Simulation summary

MoPt2-type VNi₂, at 1.5 GPa by PBE => unit cell dimension a 2.529 Å, b-axis lattice constant 3.556 Å, c-axis length 7.595 Å, theoretical density 8.186 g/cc, average nearest-neighbor distance ⟨dNN⟩ 2.517 Å, d_min(Ni–first shell) 2.514 Å [experiment: VNi2 (Immm): a = 2.559, b = 3.549, c = 7.641 Å (diffraction, on the paper's own axes)]
V₁₀BSi₆ (P3̄1m) by PBE => unit cell dimension a 7.148 Å, c-axis length 4.858 Å
EuOs₂Si₂ (Fddd) by PBE+U => unit cell dimension a 6.051 Å, b-axis lattice constant 10.19 Å, c-axis length 12.68 Å
Ga5AlN6 (Cm) by PBE => unit cell dimension a 11.80 Å, b-axis lattice constant 3.203 Å, c-axis length 7.611 Å, theoretical density 5.496 g/cc, average nearest-neighbor distance ⟨dNN⟩ 1.945 Å, lattice parameter β (conventional cell) 105.2 °
HfVMn (Imma) by PBE => unit cell dimension a 5.035 Å, b-axis lattice constant 5.135 Å, c-axis length 7.055 Å, theoretical density 10.36 g/cc, average nearest-neighbor distance ⟨dNN⟩ 2.649 Å, d_min(Hf–first shell) 2.911 Å
Cu2SbBr (P3m1), at 2 GPa by PBE+D3(BJ) => unit cell dimension a 3.939 Å, c-axis length 19.83 Å, theoretical density 6.147 g/cc, average nearest-neighbor distance ⟨dNN⟩ 2.440 Å, d_min(Cu–first shell) 2.361 Å, largest Cu–ligand distance in the first coordination shell 3.015 Å
In₂AlAs₃ (P3m1), -1.2% uniaxial strain along [11-20] by PBEsol => unit cell dimension a 4.205 Å, c-axis length 10.32 Å, theoretical density 5.100 g/cc, average nearest-neighbor distance ⟨dNN⟩ 2.535 Å, d_min(In–first shell) 2.594 Å, largest In–ligand distance in the first coordination shell 2.637 Å
layered LiCoO₂ by PBEsol => unit cell dimension a 2.815 Å, c-axis length 13.80 Å, theoretical density 5.149 g/cc, average nearest-neighbor distance ⟨dNN⟩ 1.951 Å, d_min(O–first shell) 1.908 Å, largest O–ligand distance in the first coordination shell 2.082 Å [experiment: a = 2.816, c = 14.08 Å (powder X-ray diffraction), density 5.16 g/cm³ (α-NaFeO2 type)]
PbAl2HfO6 (Imm2), -2% biaxial strain in the (010) plane by PBE => unit cell dimension a 5.340 Å, b-axis lattice constant 7.690 Å, c-axis length 5.180 Å, theoretical density 8.362 g/cc, average nearest-neighbor distance ⟨dNN⟩ 1.963 Å, d_min(O–first shell) 1.873 Å
A15 V₃Co by PBEsol => unit cell dimension a 4.603 Å, theoretical density 7.213 g/cc, average nearest-neighbor distance ⟨dNN⟩ 2.369 Å, d_min(V–first shell) 2.301 Å, largest V–ligand distance in the first coordination shell 2.818 Å [experiment: a = 4.675 Å (cubic)]
Ta2Nb2AsP3 (C2), -2% uniaxial strain along [100] by r²SCAN => unit cell dimension a 4.659 Å, b-axis lattice constant 11.61 Å, c-axis length 4.754 Å, theoretical density 9.244 g/cc, average nearest-neighbor distance ⟨dNN⟩ 2.516 Å, d_min(P–first shell) 2.500 Å
EuFe₂Pt₄Ga₆ (Immm) by PBE+U => unit cell dimension a 5.513 Å, b-axis lattice constant 8.556 Å, c-axis length 9.054 Å